When ordered InTe₀.₅Se₀.₅ in P6̄m2, No. 187 is calculated with PBE0, the calculated smallest direct gap is 1.334 eV.
In experiments on unstrained SnS (orthorhombic, Pnma), the smallest direct gap is 1.3 eV (bulk). We ran rVV10 on SnS in P21/m (on the lattice of SnSe) and found that its calculated smallest direct gap is 1.113 eV.
We ran TASK on LiCdInSe₃ in Cm, No. 8 (biaxial ε∥ = +2%, (010) plane) and found that its calculated smallest direct gap is 2.325 eV.
When BeCdHgSe₃ in P3m1, No. 156 (in the unit cell of BeCdHgS₃) is calculated with SCAN, the calculated smallest direct gap is 0.856 eV.
We ran r2SCAN on Pd₂GeO₆ in C2/m, No. 12 and found that its calculated smallest direct gap is 1.812 eV.
We ran HSE06@PBE on Cs2HI in P4/mbm (-0.5% biaxial strain in the (001) plane) and found that its calculated smallest direct gap is 3.926 eV.
In the lab, Li3TaO4 (alloy, Fm-3m) at ambient pressure shows a smallest direct gap of 4.95 eV (diffuse reflectance). When Li3TaO4 in Pmn21 (at 5 GPa) is calculated with DD-r²SCANH, the calculated smallest direct gap is 7.054 eV.
We ran r2SCAN on La₃TiO₄Cl₅ in Pnma, No. 62 (biaxial ε∥ = -1%, (100) plane) and found that its calculated smallest direct gap is 3.970 eV.
We ran HSE06+D3 on C₂₂H₁₈N₄O₆S₂ in P2₁/c, No. 14 (+1.5% [100] uniaxial strain, lateral dimensions fixed) and found that its calculated smallest direct gap is 2.157 eV.
When C₂₂H₁₈Cl₂N₂Pd in P1̄, No. 2 (at 6 gigapascals) is calculated with r²SCAN+D3(BJ), the calculated smallest direct gap is 2.703 eV.
We ran HSE06+D3(BJ) on ordered HfS₁.₂Te₀.₈ in P3m1, No. 156 ((0001) plane strained biaxially by +2.25%, remaining dimensions unchanged) and found that its calculated smallest direct gap is 0.825 eV.
When BS in Fmm2, No. 42 is calculated with HSE06, the calculated smallest direct gap is 4.205 eV and the median energy of the optical transitions is 8.254 eV.
We ran DD-RSH-CAM on K₄Cu₂AsSb in Amm2, No. 38 (uniaxially strained by -3% along [100]) and found that its calculated smallest direct gap is 2.267 eV.
We ran HSE06 on K₂LiMoO₃F₃ in R3, No. 146 and found that its calculated smallest direct gap is 5.684 eV.
When LiYBr₄ in P2/m, No. 10 (uniaxially strained by -1% along [010]) is calculated with HSEsol, the calculated smallest direct gap is 4.202 eV.
When MgAg2GeS4 in I-42m is calculated with HSE06, the calculated smallest direct gap is 2.079 eV.
We ran rev-vdW-DF2 on YSeF in C2/m and found that its calculated smallest direct gap is 2.346 eV.
When As₄Te₅ in P2₁/m, No. 11 (at 2 gigapascals) is calculated with HSE06+D3, the calculated smallest direct gap is 1.168 eV.
When C₁₀H₁₀Br₄N₂Zn in P2₁/c, No. 14 (in the unit cell of C₁₀H₁₀Cl₄N₂Zn) is calculated with OFR2, the calculated smallest direct gap is 1.846 eV.
We ran HISS on CAsF₅N₂OSe₂ in P2₁/c, No. 14 and found that its calculated smallest direct gap is 3.542 eV.
We ran PBEsol on ordered Mg₀.₂Cd₀.₈Te in R3m, No. 160 and found that its calculated smallest direct gap is 0.858 eV.
When Rb₂TeCl₄Br₂ in I4/mmm, No. 139 (uniaxially strained by -1.6% along [110]) is calculated with RS-DDH, the calculated smallest direct gap is 4.216 eV.
When Cs₃VO₄ in Imm2, No. 44 (in the unit cell of Cs₃TaO₄) is calculated with DD-r²SCANH, the calculated smallest direct gap is 6.307 eV.
When AgTaO₃ in C2/m, No. 12 is calculated with r2SCAN, the calculated smallest direct gap is 2.391 eV.
When CS2 in P42/mnm (at 0.5 GPa) is calculated with HSE06+D3, the calculated smallest direct gap is 3.844 eV.
When TiSnS₂Se₂ in P3̄m1, No. 164 is calculated with GLLB-SC, the calculated smallest direct gap is 0.790 eV.
When Cu₃AgNb₄O₁₂ in P1, No. 1 (at 5 gigapascals) is calculated with PBEsol, the calculated smallest direct gap is 0.887 eV.
We ran GW (G0W0 from r²SCAN) on Cd₆HfO₈ in Fm3̄m, No. 225 (at 2 gigapascals) and found that its calculated smallest direct gap is 1.306 eV.
We ran PBEsol on Na₂CuPS₄ in I4̄2m, No. 121 and found that its calculated smallest direct gap is 1.315 eV.
When Cu₂CdSnTe₄ in I4̄2m, No. 121 (uniaxially strained by +1% along [110]) is calculated with Hartree-Fock (remark: doubtful), the calculated smallest direct gap is 6.178 eV.
We ran evGW0@r²SCAN on C₃H₅N₉ in P1̄, No. 2 (biaxial ε∥ = -3%, (001) plane) and found that its calculated smallest direct gap is 6.922 eV.
When ordered Ge₀.₁₂₅Si₀.₈₇₅ in Cm, No. 8 is calculated with HSE06@PBE, the calculated smallest direct gap is 1.470 eV.